DFT results

Formula; Space group; Case; Functional; Remark; Result; expt.
wolframite indium orthoniobate; -; [100]–[010] shear strain: +4.5%; HSE06+BSE; -; "binding energy of the lowest direct exciton 0.570 eV; energy of the lowest bright exciton 4.569 eV; refractive index at 589 nm with excitons 2.297"; -
vacancy-ordered double perovskite rubidium hexachlorotitanate(IV); Fm-3m; -; HSE06+BSE; -; "binding energy of the lowest direct exciton 1.953 eV; energy of the lowest bright exciton 2.030 eV"; -
BaHfAs2O8; C2/m; at 8 GPa; HSE06+BSE; -; "binding energy of the lowest direct exciton 0.830 eV; energy of the lowest bright exciton 5.156 eV; refractive index at 589 nm with excitons 1.913"; -
cadmium lead fluoride CdPbF6; R-3; -; HSE06+BSE; -; "binding energy of the lowest direct exciton 1.322 eV; energy of the lowest bright exciton 3.471 eV; refractive index at 589 nm with excitons 1.699"; -
cesium calcium iodide Cs2CaI4; I4/mmm; -; HSE06+BSE; -; "binding energy of the lowest direct exciton 0.786 eV; refractive index at 589 nm with excitons 1.986"; -
Ruddlesden-Popper Ba2ZrO4; -; -; G0W0+BSE; -; "binding energy of the lowest direct exciton 0.515 eV; refractive index at 589 nm with excitons 2.098"; -
LaCoH6; R-3m; -1% biaxial strain in the (0001) plane; HSE06+BSE; doubtful; "binding energy of the lowest direct exciton 0.637 eV; refractive index at 589 nm with excitons 2.736"; -
wolframite-type scandium orthotantalate; -; -2% uniaxial strain parallel to [100]; HSE06+BSE; -; "binding energy of the lowest direct exciton 0.608 eV; energy of the lowest bright exciton 5.240 eV; refractive index at 589 nm with excitons 2.269"; -
RbAgH2Cl4; I222; -; HSE06+BSE; -; "binding energy of the lowest direct exciton 1.367 eV; energy of the lowest bright exciton 4.114 eV; refractive index at 589 nm with excitons 1.842"; -
orthorhombic vanadia; Pmmn; under biaxial strain of +1% in the (001) plane, other dimensions fixed; HSE06+BSE; -; "binding energy of the lowest direct exciton 1.252 eV; energy of the lowest bright exciton 2.905 eV"; -
K2GeBr4; C2/m; -; G0W0+BSE; -; "binding energy of the lowest direct exciton 0.613 eV; refractive index at 589 nm with excitons 2.125"; -
ReO3-type aluminum trifluoride; -; -; G0W0+BSE; -; binding energy of the lowest direct exciton 1.985 eV; -
KLiGeF6; P312; -; HSE06+BSE; -; "binding energy of the lowest direct exciton 3.286 eV; energy of the lowest bright exciton 6.529 eV; refractive index at 589 nm with excitons 1.438"; -
calcium lead fluoride CaPbF4; P4/mmm; -; HSE06+BSE; -; "binding energy of the lowest direct exciton 1.121 eV; energy of the lowest bright exciton 4.913 eV; refractive index at 589 nm with excitons 1.819"; -
scandium orthoarsenate; I4_1/a; -; HSE06+BSE; -; "binding energy of the lowest direct exciton 0.588 eV; energy of the lowest bright exciton 5.384 eV; refractive index at 589 nm with excitons 2.118"; -
ferruccite (sodium fluoborate); Cmcm; at 4.5 GPa; HSE06+BSE; -; "binding energy of the lowest direct exciton 2.217 eV; energy of the lowest bright exciton 9.235 eV; refractive index at 589 nm with excitons 1.379"; NaBF4 (Cmcm) at ambient pressure: refractive index = 1.301 (at 589 nm, least principal value, optical mineralogy)
magnesium selenate; I-4; (001) biaxial strain, ε = -0.75%; HSE06+BSE; -; "binding energy of the lowest direct exciton 2.955 eV; energy of the lowest bright exciton 4.717 eV; refractive index at 589 nm with excitons 1.570"; -
LaSeO3H; P21/m; -; HSE06+BSE; doubtful; "binding energy of the lowest direct exciton 0.974 eV; refractive index at 589 nm with excitons 1.953"; -
hexagonal boron nitride; -; [1-100]–[0001] shear strain: +3%; HSE06+BSE; -; "binding energy of the lowest direct exciton 0.759 eV; energy of the lowest bright exciton 5.206 eV; refractive index at 589 nm with excitons 2.184"; "unstrained BN (hexagonal (graphite-like), P63/mmc): refractive index = 1.8 (300 K, infrared); unstrained BN (hexagonal, P63/mmc): exciton binding energy = 130 meV"
KZn2BSe3Cl2; R32; -; HSE06+BSE; -; "binding energy of the lowest direct exciton 0.570 eV; energy of the lowest bright exciton 2.971 eV; refractive index at 589 nm with excitons 2.325"; -
K3HCl2; P-3m1; -; HSE06+BSE; -; "binding energy of the lowest direct exciton 1.640 eV; energy of the lowest bright exciton 3.637 eV; refractive index at 589 nm with excitons 1.792"; -
rubidium yttrium sulfide RbYS2; R3m; -; HSE06+BSE; -; "binding energy of the lowest direct exciton 0.640 eV; energy of the lowest bright exciton 3.464 eV; refractive index at 589 nm with excitons 2.400"; -
Y2CN2O2; P-3m1; (0001) biaxial strain, ε = -1.5%; HSE06+BSE; -; "binding energy of the lowest direct exciton 0.707 eV; refractive index at 589 nm with excitons 2.055"; -
Ba2MgS2Cl2; I4/mmm; -; HSE06+BSE; -; "binding energy of the lowest direct exciton 0.646 eV; refractive index at 589 nm with excitons 2.146"; -